Hf3MoSi2 [P2/m] / r2SCAN meta-GGA / volume 17 Å³ per atom
Pb3Zn2S5 [R3m] / r2SCAN+rVV10 / lowest optical phonon at the zone centre (negative if imaginary) 24.58 cm⁻¹
trigonal magnesium indium selenide Mg$_{2}$In$_{2}$Se$_{5}$ [P$\bar{3}$m1] / DFT-LDA / formation energy -0.9 eV per atom
tetragonal SrCa$_{5}$Ge$_{2}$O$_{2}$ [I4/mmm] / r2SCANh / volume 22 Å³ per atom
cubic FeRh$_{2}$In intermetallic [Fm$\bar{3}$m] / DFT-LDA / density of states within about 0.2 eV of the Fermi level 1.209 states/eV per atom / mean Fermi velocity 1.727 10⁵ m/s / spin polarisation near the Fermi level -85.96 % / largest spin moment on one atom 3.055 μB
cubic Hf$_{3}$TiCN$_{3}$ [Pm$\bar{3}$m] / DFT-LDA / Poisson's ratio (Hill average) 0.226 / longitudinal speed of sound in a polycrystal 6.813 km/s / transverse speed of sound in a polycrystal 4.052 km/s / elastic Debye temperature 601.2 K
titanite-type CaGe$_{2}$O$_{5}$ [C2/c], +2% biaxial strain in the (001) plane / r2SCAN meta-GGA / lattice constant a 6.690 Å / lattice constant b 8.963 Å / lattice constant c 6.869 Å / density 4.703 g/cm³ / mean distance to the nearest neighbour 1.845 Å / shortest distance from Ca to its first shell of neighbours 2.315 Å [experiment: unstrained CaGe2O5 (phase not stated): density 4.86 g/cm³]
tetragonal SrCaLa$_{4}$In$_{2}$N$_{2}$ [I4/mmm], +3.6% uniaxial strain along [110] / r2SCAN meta-GGA / lattice constant a 7.358 Å / lattice constant c 10.14 Å / density 5.700 g/cm³ / mean distance to the nearest neighbour 2.758 Å / shortest distance from Ca to its first shell of neighbours 2.462 Å / longest distance from Ca to its first shell of neighbours 2.462 Å
monoclinic Cd$_{2}$MnI$_{5}$Cl [Cm] / DSH / net magnetic moment 0.6 μB per atom
ScAuAg [I4mm], +1% uniaxial strain along [110] / PET-MAD-S 1.6 (machine-learned potential) / lowest optical phonon at the zone centre (negative if imaginary) 101.7 cm⁻¹
La3Al [Pm-3m] / r2SCAN meta-GGA (remark: doubtful) / mean Fermi velocity 3.299 10⁵ m/s
Ca2ScAg3 [P4/mmm] / HSE06 hybrid DFT / calculated band gap 0.0 eV
tetragonal La$_{2}$O$_{2}$BrI [P4mm] / PBEsol+D3(BJ) (remark: doubtful: it relaxed to a cell whose proportions differ from the given one's by over 8%) / formation energy -3.3 eV per atom
monoclinic SrZrSi$_{2}$O$_{7}$ [C2], +1% biaxial strain in the (001) plane / HSE06+BSE / binding energy of the lowest direct exciton 1.371 eV / energy of the lowest bright exciton 5.228 eV / refractive index at 589 nm with excitons 1.894
monoclinic zirconium aluminum gallium carbide Zr$_{6}$AlGa$_{2}$C$_{3}$ [C2/m] / optB88-vdW / formation energy -0.8 eV per atom
rhombohedral SrRh$_{2}$Zn intermetallic [R$\bar{3}$m] / HSE06 hybrid DFT / volume 22 Å³ per atom
Ca4SnGeP4 [Cm] / DFT (PBEsol) / highest zone-centre vibration of the computed cell 315.3 cm⁻¹
orthorhombic zinc hafnium oxide ZnHfO$_{3}$ [Pnma] / r2SCAN meta-GGA (remark: doubtful: two programs disagree under PBEsol; without LO-TO splitting) / highest zone-center phonon frequency 751 cm⁻¹
ZrGeO4 [Cmmm], +1.5% biaxial strain in the (001) plane / rigid-ion Morse (force field) / energy relative to the unstrained cell 7.837 meV/atom / mean in-plane stress, positive in tension 7.413 GPa
cubic titanium iridium rhodium antimonide Ti$_{4}$Ir$_{3}$RhSb$_{4}$ [P$\bar{4}$3m] / PET-OMAD-S (machine-learned potential) / shear modulus (Hill average) 45.58 GPa / Young's modulus (Hill average) 124.5 GPa / highest zone-centre vibration of the computed cell 272.2 cm⁻¹ / energy of mixing from TiRhSb and TiIrSb in the F-43m structure -0.542 meV/atom / Poisson's ratio (Hill average) 0.366 / longitudinal speed of sound in a polycrystal 4.662 km/s
rhombohedral NiAg$_{2}$In$_{4}$ intermetallic [R$\bar{3}$m] / MS1 (remark: doubtful: it includes the strain energy of another functional's geometry) / formation energy 0.0 eV per atom
rhombohedral nickel platinum fluoride NiPtF$_{6}$ [R$\bar{3}$], -0.75% biaxial strain in the (10-10) plane / DFT (PBEsol) / volume 12 Å³ per atom [experiment: unstrained NiPtF6 (R-3): volume 12.00 Å³/atom (diffraction)]
tetragonal ScSbSe [P4/nmm], +3% uniaxial strain along [001] / v2-sregTM / calculated band gap 0.0 eV
tetragonal ScTiZr$_{6}$Cu$_{4}$ intermetallic [I4mm], +1.2% biaxial strain in the (001) plane / r2SCAN meta-GGA (remark: without LO-TO splitting) / highest zone-center phonon frequency 244 cm⁻¹
Ge [P43212], +3% biaxial strain in the (001) plane, other dimensions held / DFT (PBEsol) / lowest optical phonon at the zone centre (negative if imaginary) 51.43 cm⁻¹
tetragonal HfCr$_{5}$Ga$_{2}$ intermetallic [P$\bar{4}$m2] / r2SCAN meta-GGA / lattice constant a 4.733 Å / lattice constant c 4.702 Å / density 9.112 g/cm³ / mean distance to the nearest neighbour 2.325 Å
SrAlO3 [Pm-3m] / r2SCAN meta-GGA / lattice constant a 3.797 Å / density 4.932 g/cm³ / mean distance to the nearest neighbour 2.056 Å / mean distance from Al to its 6 nearest neighbours 1.898 Å
tetragonal HfTiCu intermetallic [I4mm], +3% uniaxial strain along [100] / r2SCAN+SOC / density of states within about 0.2 eV of the Fermi level 0.527 states/eV per atom / mean Fermi velocity 3.296 10⁵ m/s / energy relative to the unstrained cell 6.436 meV/atom / uniaxial stress, positive in tension 4.021 GPa
CaTlO6Cl [P312] / PBEsol+D3(BJ) (remark: doubtful) / mean electronic relative permittivity 4.471 / long-wavelength refractive index (mean over directions) 2.115
monoclinic SnSi$_{4}$Ge$_{2}$C [Cm], -4.5% biaxial strain in the (001) plane, other dimensions held / r2SCAN meta-GGA (remark: without LO-TO splitting) / highest zone-center phonon frequency 804 cm⁻¹
monoclinic calcium cadmium aluminum oxide CaCdAl$_{8}$O$_{14}$ [C2], +1.5% uniaxial strain along [010] / r2SCAN meta-GGA / static dielectric constant 10
BeO2 [Pa-3] / B1WC / calculated smallest direct gap 6.339 eV